tantalum niobium telluride TaNbTe8 (P422, #89) / AM05 / calculated bandgap 0.00 eV
YScAlInN4 (Cm), +2.4% uniaxial strain along [001] / r2SCAN meta-GGA / volume 12.2 Å³/atom
cubic TiSrO3 / DFT (PBE) / lowest zone-center optical phonon frequency (negative if imaginary) -131.0 cm⁻¹ / mean high-frequency relative permittivity 6.336 [observed: electronic permittivity = 5.2 (perovskite)]
ScAlO3 (P4/mbm) / DFT (PBE) / calculated smallest valence-to-conduction band gap at the same k-point 2.272 eV
hexagonal DyH3O3 / MACE-MPA-0 (machine-learned potential) / volume 8.8 Å³/atom [observed: volume = 8.74 Å³/atom (diffraction)]
Li2Sr6SbAsO12 (R-3), +0.8% biaxial strain in the (11-20) plane / RPBE+D3 / calculated smallest valence-to-conduction band gap at the same k-point 3.577 eV
Mn3AgN (P-4m2) / DFT (PBEsol) / unit cell dimension a 3.911 Å / cell parameter along the c axis 3.789 Å / calculated density 8.215 g/cm³ / average nearest-neighbor distance 2.075 Å
CoAuCu2Sn4 intermetallic (P3m1, #156) / DFT (PBE) / unit cell dimension a 4.131 Å / cell parameter along the c axis 10.64 Å / calculated density 9.063 g/cm³ / average nearest-neighbor distance 2.630 Å / shortest Co–neighbor distance in the first coordination shell 2.525 Å / distance from cobalt to the furthest atom in its first coordination sphere 2.704 Å
luzonite AlGa3As4, +2.4% biaxial strain in the (001) plane / RPBE+D4 / orientationally averaged effective hole mass (harmonic average) 0.121 m₀ / energy difference ΔE with respect to the unstrained lattice 8.283 meV/atom / average in-plane stress (tensile positive) 2.413 GPa
gallium scandium nitride GaScN2 (Cm, #8), on the lattice of GaAlN2 / DFT (PBEsol) / CBM effective mass 0.77 m₀
YAlO3 (R-3c) / revPBE / ΔH_f -3.08 eV per atom [observed: YAlO3 (perovskite, Pnma): formation enthalpy = -1813.4 kJ/mol, or -3.7589 eV/atom (298 K)]
Fe2Pt3Ni3 (Cmmm), at 20 GPa / PW91 / magnetic moment per atom 1.14 μB/atom
Ta3Nb3Pb2 (R32) / LAK (remark: doubtful: it includes the strain energy of another functional's geometry) / ΔH_f 0.27 eV per atom
ruthenium cobalt iridium silicide RuCoIr2Si8 (P2/m, #10), at 2.5 GPa / optB88-vdW / volume 14.8 Å³/atom
lanthanum scandium titanium oxide La2ScTiO6 (P4/mmm, #123) / MACE-MPA-0 (machine-learned potential) / bulk modulus B 181 GPa
KBe2BO3F2 (R-3c), +2.4% uniaxial strain along [0001] / r2SCAN meta-GGA / energy difference ΔE with respect to the unstrained lattice 0.063 meV/atom / uniaxial tensile stress (negative in compression) 0.614 GPa
tantalum vanadium oxide TaVO5 (I4mm, #107) / DFT-LDA / ΔH_f -2.69 eV per atom
TiWSi4 (Amm2) / SCAN / volume 13.8 Å³/atom
Sr2MnO4 (I4/mmm), +1.12% shear strain between [100] and [001] / DFT-LDA / average nearest-neighbor distance 2.047 Å / shortest O–neighbor distance in the first coordination shell 1.855 Å / distance from oxygen to the furthest atom in its first coordination sphere 1.929 Å
PbCu2O3 (Cmmm) / r2SCAN meta-GGA / volume 13.7 Å³/atom
TiZrAs2Br2, 2D sheet / revPBE / WF 4.91 eV
CuPt-ordered GaInAs2 (R3m, #160), +1% biaxial strain in the (0001) plane / DFT (PBEsol) / energy difference ΔE with respect to the unstrained lattice 1.872 meV/atom / average in-plane stress (tensile positive) 1.225 GPa
Ti3Pb (P63/mmc), +2.4% biaxial strain in the (0001) plane / r2SCAN meta-GGA / volume 19.0 Å³/atom
alpha-AlLiO2, +1% uniaxial strain along [0001] / r²SCAN+D3(BJ) (remark: doubtful; without LO-TO splitting) / highest optical phonon frequency at Γ 753 cm⁻¹
SnH (P42/mmc) / DFT (PBE) / volume 17.2 Å³/atom
cubic SnBaO3, started as Pm-3m / DFT (PBEsol) / unit cell dimension a 4.135 Å / calculated density 7.141 g/cm³ / average nearest-neighbor distance 2.239 Å / closest interatomic contact involving tin 2.067 Å [observed: a = 4.108 Å (cubic perovskite), density = 7.24 g/cm³]
Pb2SSe (R-3m, #166) / GW (G₀W₀@PBEsol) / calculated bandgap 0.82 eV [observed: PbS0.5Se0.5 (alloy, Fm-3m): band gap = 0.33 eV (300 K)]
lead bismuth telluride PbBi4Te7 (P-3m1, #164) / PBE+D3(BJ) / calculated smallest valence-to-conduction band gap at the same k-point 0.339 eV [observed: band gap = 0.2 eV]
Ge, 2D sheet / GFN1-xTB (tight binding) (remark: without LO-TO splitting) / highest optical phonon frequency at Γ 324 cm⁻¹
3R-MoSSe, +3% uniaxial strain along [11-20], other dimensions held / HSE06@PBE / calculated smallest valence-to-conduction band gap at the same k-point 1.961 eV
WSbBr (P-6m2, #187) / PBE+D3(BJ) / calculated density 9.952 g/cm³ / average nearest-neighbor distance 2.737 Å / unit cell dimension a 3.197 Å / cell parameter along the c axis 14.53 Å / mean distance d_avg of the 3 nearest atoms from the Sb site 2.806 Å
niobium titanium tantalum oxide Nb2TiTaO8 (Cm, #8) / PET-OMat-S (machine-learned potential) / lowest zone-center optical phonon frequency (negative if imaginary) 102.2 cm⁻¹